First-principles data

| Compound | Symmetry | System | Method | Remark | Result | measured |
|---|---|---|---|---|---|---|
| FeCo2 | #164 | - | DFT-PBE | - | formation enthalpy 0.04 eV/atom | - |
| CoPt2Ni3(100) surface | #12 | slab thickness = 12.8 Å | EAM (force field) | - | E_surf 2.49 J m⁻² | - |
| SrCaPBr | - | (110) film, ~9 Å thick, indexed on the ordered crystal's axes, outermost Ca replaced by Zn | DFT-PBEsol | - | work function 4.08 eV | - |
| In3PAsSb | #5 | - | DFT-PBEsol | - | theoretical E_gap 0.00 eV | - |
| Na2K2HCl3 | #139 | - | RPBE | - | mean atomic volume 28.9 Å^3/atom | - |
| rock-salt PbTe(001) surface | - | slab thickness = 9.7 Å | rev-vdW-DF2 | - | ionization energy 4.66 eV | PbTe (Fm-3m): ionisation energy = 5 eV (sum of gap and electron affinity) |
| half-Heusler ZrCoSb | F-43m | Si substituting for Sb, 1 in 8 | DFT-r2SCAN | - | unit-cell parameter a 6.035 Å; mean dopant–neighbour distance over the 4 closest atoms 2.559 Å; ΔV_atom/V_atom -1.516 % | - |
| BAs | #194 | sheet, N = 4 layers | DFT-r2SCAN | - | theoretical E_gap 0.19 eV | bulk BAs (F-43m): band gap = 1.8 eV (approximate value) |
| Ga2Te5 | I4/m | - | DFT-PBEsol | - | mean atomic volume 30.1 Å^3/atom | - |
| Sc3CoC4 | #71 | - | DFT-PBEsol | - | mean atomic volume 10.8 Å^3/atom | volume = 11.11 Å³/atom (293 K, diffraction) |
| RbInS2(110) surface | #122 | slab thickness = 7.8 Å | DFT-PBEsol | - | ionization energy 4.83 eV | - |
| Ag3Zn7 | #156 | Sn_{Zn} (site 6 of 7), doped with 14.3% tin | DFT-PBE | - | unit-cell parameter a 3.020 Å; c lattice constant 22.10 Å; mean dopant–neighbour distance over the 12 closest atoms 3.066 Å; ΔV_atom/V_atom 10.00 % | - |
| AlBN2 | - | (11-20) film, ≈7 Å thick, N → As substitution at the outermost N sites | DFT-PBE | - | EA 3.80 eV | - |
| Al7P3Sb4 | #5 | - | DFT-PBE | - | average distance from Sb to its 4 nearest neighbors 2.670 Å | - |
| Mg2CdZnS4 | #160 | neutral V_{Mg} (site 2 of 2), calculated in a cell of 32 atoms | DFT-r2SCAN | - | theoretical widest gap in the density of states around E_F 2.230 eV; theoretical energy of the lowest unoccupied state relative to the highest occupied state 0.000 eV | - |
| MgCdZnO3 | P21/m | neutral O interstitial, 24-atom cell, from the pure elements | WC | doubtful: it includes the strain energy of another functional's geometry | formation energy 1.69 eV | - |
| In4Sn(010) surface | #12 | slab thickness = 5.3 Å | DFT-PBE | - | ⟨d_NN⟩ 3.100 Å; distance between the top and bottom atomic planes of the slab 3.514 Å; minimum interatomic distance 3.060 Å | - |
| NiV2O6 | #12 | - | DFT (LDA) | doubtful: it includes the strain energy of another functional's geometry | formation enthalpy -2.16 eV/atom | - |
| Na3Pb2 | C2/m | (110) surface, 15.2 Å film | PET-OMat-S (machine-learned potential) | - | E_surf 0.27 J m⁻² | - |
| Bi2BrI5 | #8 | - | PET-OMAD-S+D3(BJ) (machine-learned potential) | - | Hill shear modulus 7.86 GPa; VRH Young's modulus 20.27 GPa; Hill-averaged Poisson ratio 0.290 | - |
| rhombohedral GeSe | - | sheet, N = 3 layers | rev-vdW-DF2 | doubtful | work function 5.40 eV | GeSe (Pnma): work function = 5.27 eV (photoemission) |
| CoAl2 | #164 | Ga_{Al}, doped with 25% gallium | DFT (LDA) | - | mean density of states in a window of roughly ±0.4 eV centred on E_F 0.684 states/eV per atom; spin polarization P close to the Fermi level -7.10 %; cell spin magnetic moment 0.542 μB; largest local spin magnetic moment μ_spin 0.333 μB | - |
| HfMoO5(010) surface | #8 | slab thickness = 5.7 Å | DFT-PBEsol | doubtful: the cells may differ in a second way, such as a distortion that only some of them made, so their differences needn't come from the stated change | theoretical min. direct gap 2.370 eV | - |
| β-InCl | #63 | neutral H_{i}, Cl-rich limit, 24-atom supercell | DFT-PBE | doubtful | formation energy 1.21 eV | - |